Calculated properties

## rosiaite-type NiSb₂O₆, 4.5 GPa
GGA-PBEsol results
atomic volume: 11.0 Å³/atom

## Ni₁₂PtFeCo₄ [P1̄], +2% uniaxial deformation along [100]
r²SCAN results
atomic volume: 11.1 Å³/atom

## moganite (SiO₂), -3% uniaxial deformation along [100]
GGA-PBEsol results
atomic volume: 12.7 Å³/atom
measured: unstrained SiO2 (C2/c): volume 12.67 Å³/atom (298 K, diffraction)

## Cu₂Ba₂AsSbF₂ [P4mm], (001) in-plane biaxial strain of -2.4%
r²SCAN results
atomic volume: 21.3 Å³/atom

## CdI2-type SiS₂
r2SCAN+D3(BJ) results
atomic volume: 18.0 Å³/atom
measured: SiS2 (I-42d): volume 21.34 Å³/atom (diffraction)

## Mo₃WSe₈ [P6̄m2], (0001) in-plane biaxial strain of -2%
rev-vdW-DF2 results
atomic volume: 19.9 Å³/atom

## Ru₃WCu₂Ti₂ [P4mm]
HSE results
atomic volume: 13.9 Å³/atom

## Sr₃BaO₃ [Imm2], (001) in-plane biaxial strain of +1%
MACE-MPA-0 (machine-learned potential) results
atomic volume: 29.1 Å³/atom